DFT results

antiperovskite Mn₃ZnC by MACE-MPA-0 (machine-learned potential) => volume per atom 11.6 A^3/atom
Ag₃Zn₃CdSn [Pmm2] by MACE-MPA-0 (machine-learned potential) => volume per atom 19.2 A^3/atom
LaBiAl2O6 [I-42m] by DFT (PBEsol) => volume per atom 10.7 A^3/atom
CoIrNi₂Si₄ [Pm] by DFT (PBE) => volume per atom 12.8 A^3/atom
ordered Sn₀.₂₅Ge₀.₇₅ [P3m1], +0.5% biaxial strain in the (11-20) plane by vdW-DF-cx => volume per atom 26.9 A^3/atom
antiferrodistortive SrTiO₃ by AM05+U => volume per atom 12.0 A^3/atom [observed: volume 11.84 Å³/atom (diffraction)]
InGa₂Al₃N₆ [Cm], -1.2% biaxial strain in the (010) plane by PET-OMat-S (machine-learned potential) => volume per atom 11.6 A^3/atom
Mo₆AlSn [Pm-3] by PET-MAD-S 1.6 (machine-learned potential) => volume per atom 15.9 A^3/atom
SiO2 [P6222], -0.75% uniaxial strain along [1-100] by PET-OMat-S (machine-learned potential) => volume per atom 14.0 A^3/atom [observed: unstrained SiO2 (P6222): volume 13.23 Å³/atom (diffraction)]
ordered Al₀.₅Ga₀.₅P [P3m1] by DFT (PBE) => volume per atom 20.9 A^3/atom
VMoN₂ [P-3m1] by SevenNet-l3i5 (machine-learned potential) => volume per atom 9.5 A^3/atom
LaAlNb₂O₈ [C2] by DFT (PBE) => volume per atom 11.9 A^3/atom
B3 AlSb by AM05 => volume per atom 29.7 A^3/atom [observed: volume 28.86 Å³/atom (diffraction)]
SrGd2Se4 [I-42d] by PBE+U => volume per atom 25.8 A^3/atom
ε-TiH₂ [I4/mmm], +1% biaxial strain in the (110) plane by revPBE => volume per atom 7.3 A^3/atom [observed: unstrained TiH2 (I4/mmm): volume 7.25 Å³/atom (diffraction)]
Fe7Ni [Im-3m], -1.6% biaxial strain in the (111) plane by DFT (PBE) => volume per atom 11.4 A^3/atom
rutile SnO₂ [P4₂/mnm] by DFT (PBEsol) => volume per atom 12.2 A^3/atom [observed: volume 11.92 Å³/atom (diffraction)]
CoNiGeSi [P2₁], -2% biaxial strain in the (001) plane by DFT (PBEsol) => volume per atom 11.3 A^3/atom
CuGeO₂ [P4/nmm], at 7.5 GPa by DFT-LDA => volume per atom 12.7 A^3/atom
AgCo₂Sn [Pmm2] by MACE-MPA-0 (machine-learned potential) => volume per atom 15.1 A^3/atom
ordered Mg₀.₅Zn₀.₂₅Hg₀.₂₅S₀.₂₅Te₀.₇₅ [Pmm2] by r2SCAN meta-GGA => volume per atom 29.8 A^3/atom
fluorite-type CoSi2 [Fm-3m], +1% biaxial strain in the (001) plane by DFT-LDA => volume per atom 12.3 A^3/atom [observed: unstrained CoSi2 (Fm-3m): volume 12.87 Å³/atom (diffraction)]
Zn₄ZrSb₂As₂ [P4/mmm] by r2SCAN+SOC => volume per atom 22.5 A^3/atom
VSiCSn [P3m1] by DFT (PBEsol) => volume per atom 17.3 A^3/atom